In experiments on Li3Sb (Fm-3m), the band gap is 1.25 eV (β). GW (G₀W₀@PBE) gives beta-Li3Sb a calculated band gap of 1.3 eV.

DFT-PBEsol predicts that La2Si2O7 (P21/m) (+0.5% biaxial strain in the (001) plane) has an ε_s of 11.

DFT-PBEsol predicts that LiLaVAs2 (Pmmm) has a lowest Γ-point phonon frequency excluding acoustic modes (imaginary reported as negative) of 122.0 cm^-1.

DFT-PBEsol predicts that PdTe2 (P-3m1) (+1.6% biaxial strain in the (0001) plane, other dimensions held) has a mean distance to the closest neighbouring atom of 2.717 Å, a d_min(Te–first shell) of 2.717 Å and a maximum distance from Te to its first-shell neighbors of 2.717 Å.

vdW-DF-C09 predicts that a nanosheet of P (-1.6% in-plane biaxial strain) has an ionization potential of 4.9 eV.

DFT-PBEsol gives Fe5Pt2Ni4Ag (Pmm2) (+2.25% shear strain between [010] and [001]) a mean distance to the closest neighbouring atom of 2.529 Å, a d_min(Ni–first shell) of 2.512 Å and a maximum distance from Ni to its first-shell neighbors of 2.637 Å.

DFT (LDA) gives MoTaS2Se2 (P-6m2) a calculated band gap of 0.0 eV.

Experimentally, unstrained InBO3 (R-3c) has a band gap of 5.4 eV (powder). HSE06@PBE predicts that calcite-type InBO3 (biaxially strained by -0.5% in the (0001) plane) has a calculated band gap of 4.7 eV.

DFT-PBEsol gives ordered Mg0.5Zn0.5Te (P3m1) (remark: doubtful) an ε_s of 10.

DFT-r2SCAN predicts that L12 Ag3In (+3% [001] uniaxial strain) has a density of states within about 0.2 eV of the Fermi energy of 0.283 states/eV per atom and a mean Fermi speed of 12.47 10⁵ m/s.

SCAN gives Hf4Zr2NbN7 (C2/m) a calculated band gap of 0.0 eV.

DFT-PBEsol predicts that PtPdNi2 (C2/m) (+2% [100] uniaxial strain) has a density of states within about 0.2 eV of the Fermi energy of 1.540 states/eV per atom, a mean Fermi speed of 2.571 10⁵ m/s, a spin polarization around the Fermi energy of -69.13 %, a largest local spin magnetic moment μ_spin of 0.785 μ_B, an elastic strain energy of 4.643 meV/atom and an applied uniaxial stress (σ > 0 for tension) of 5.602 GPa.

SevenNet-0 (machine-learned potential) predicts that Sr2SnTiO6 (P4/mmm) (starting from the P4/mmm structure) has a ΔE_f of -2.7 eV/atom.

In experiments on SnS (Pnma), the volume is 24.54 Å³/atom (diffraction). DFT-PBEsol gives zincblende SnS a V/N of 33 Å3/atom.

PBE+D3(BJ) gives Fe2PBr (P4mm) (NM calculation) (remark: doubtful) an energy difference E − E(FM start) of 101.5 meV per Fe atom.

DFT-PBE predicts that SnWO5 (Pm) (remark: doubtful: it includes the strain energy of another functional's geometry) has a ΔE_f of -1.8 eV/atom.